DFT results

Task: estimate the HSE06 hybrid DFT result for LiCaLaH6 in P3.
Answer: computed smallest direct band-gap energy E_g,dir 4.13 eV

Task: estimate the evGW0 result for Ca2SnSe4 in Cmmm.
Answer: computed bandgap 1.8 eV

Q: What does r2SCAN meta-GGA give for MnP-type PdSi in Pnma, No. 62?
A: The shear elastic modulus is 67 GPa and the E-modulus is 178 GPa.

Task: estimate the GGA-PBEsol result for Zr₂AlN in P6₃/mmc, No. 194.
Answer: crystal density 5.77 g/cm3, E_hull (compound itself excluded from the hull) 26 meV/atom and Fermi-level density of states 0.39 per eV per atom

Task: estimate the r2SCAN+rVV10 result for claudetite (As2O3) in P21/c.
Answer: bulk modulus K 22 GPa
When it is measured, the bulk modulus is 15.4 GPa (fitted together with its high-pressure forms, by compression).

Q: What does the RPA on a reaction (on r2SCAN's orbitals) give for TaSb₂ in C2/m, No. 12?
A: The RPA energy released on N₂ uptake is 3.43 eV per molecule.

Q: What does r2SCAN+rVV10 give for Pd(AsF₆)₂ in P-1, No. 2?
A: The net magnetic moment μ is 0.0 μB per atom.

Task: estimate the r2SCAN meta-GGA result for KF in Fm-3m.
Answer: net magnetic moment μ 0.0 μB per atom

Task: estimate the r2SCAN meta-GGA result for the (301) surface of ErMnO3 in Pnma (remark: may be polar).
Answer: specific surface energy 1.4 J/m^2

Q: What does r2SCAN meta-GGA give for the CeAlSi₂ (0001) surface in P-3m1, No. 164?
A: The work function φ is 4.3 eV.

Q: What does r2SCAN+U give for thortveitite-type Mn2P2O7 in C2/m?
A: The ΔH_f is -2.5 eV/atom.

Q: What does an optimally tuned hybrid with spin-orbit coupling give for wurtz-stannite Li₂CdGeS₄?
A: The computed bandgap is 4.3 eV.
Experiment gives it an optical gap of 3.1 eV (at an unstated temperature, by diffuse reflectance).

Q: What does r2SCAN+rVV10 give for the Hf₂Fe₃Si (0001) surface in P6₃/mmc, No. 194?
A: The work function φ is 3.8 eV.

Task: estimate the r2SCAN meta-GGA result for CaSc₂F₈ in I-42m, No. 121.
Answer: mean atomic volume 13 Å³ per atom

Task: estimate the r2SCAN+rVV10 result for Zn2SiO5 in Imm2.
Answer: mean atomic volume 13 Å³ per atom

Q: What does r2SCAN meta-GGA give for YMnPb₂ in Pbam, No. 55?
A: The crystal density is 9.30 g/cm3, the E_hull (compound itself excluded from the hull) is 54 meV/atom, the crystal binding energy relative to isolated atoms is 3.58 eV/atom and the Fermi-level density of states is 0.42 per eV per atom.

Task: estimate the the RPA on formation and cohesion (on r2SCAN's orbitals) result for Hf₄C₃O in Cmmm, No. 65.
Answer: cohesive energy E_coh from ACFDT-RPA 7.66 eV/atom and ACFDT-RPA formation energy -1.52 eV/atom

Task: estimate the HSE06, with r2SCAN's spin-orbit correction result for Sc2Se2S in Fddd (light: lamp, lifetime: 1, gap: HSE06, bands: semilocal).
Answer: computed band gap E_g in the photovoltaic cell 1.37 eV

Task: estimate the r2SCAN meta-GGA result for the (121) surface of MnAl4 in I4/m.
Answer: specific surface energy 1.0 J/m^2

Q: What does r2SCAN+DMFT at 600 K with a fixed double counting, paramagnetic give for Fe₂CoAl₄ in I4/mmm, No. 139 (double counting: fixed, bands: r2scan, kelvin: 600)?
A: The DMFT spectral gap in the paramagnetic state is 0.0 eV, the DMFT quasiparticle mass enhancement m*/m_b is 1.30, the DMFT Sommerfeld coefficient C_el/T per formula unit is 7.7 mJ/(mol K²), the largest screened local moment along one axis from paramagnetic DMFT is 0.20 μB and the largest equal-time local moment ⟨m_z²⟩^(1/2) from dynamical mean-field theory (DMFT) is 1.54 μB.

Q: What does diffusion Monte Carlo on cohesion (with LDA's fixed nodes, against r2SCAN) give for SrAl2As2O7 in R-3?
A: The diffusion Monte Carlo correction to the cohesive energy is 0.00 eV/atom.

Q: What does r2SCAN meta-GGA give for SrZnAsF in P4/nmm, No. 129?
A: The ΔH_f is -2.1 eV/atom.

Q: What does r2SCAN meta-GGA give for CoNiGa₂ in P4/mmm, No. 123?
A: The ΔH_f is -0.3 eV/atom.

Q: What does r2SCAN meta-GGA give for Hf₃AlN in Cmcm, No. 63?
A: The shear elastic modulus is 107 GPa and the E-modulus is 264 GPa.
Experiment gives Hf3AlN (phase not stated) a shear modulus of 100 GPa (ceramic) and a Young's modulus of 246 GPa (ceramic).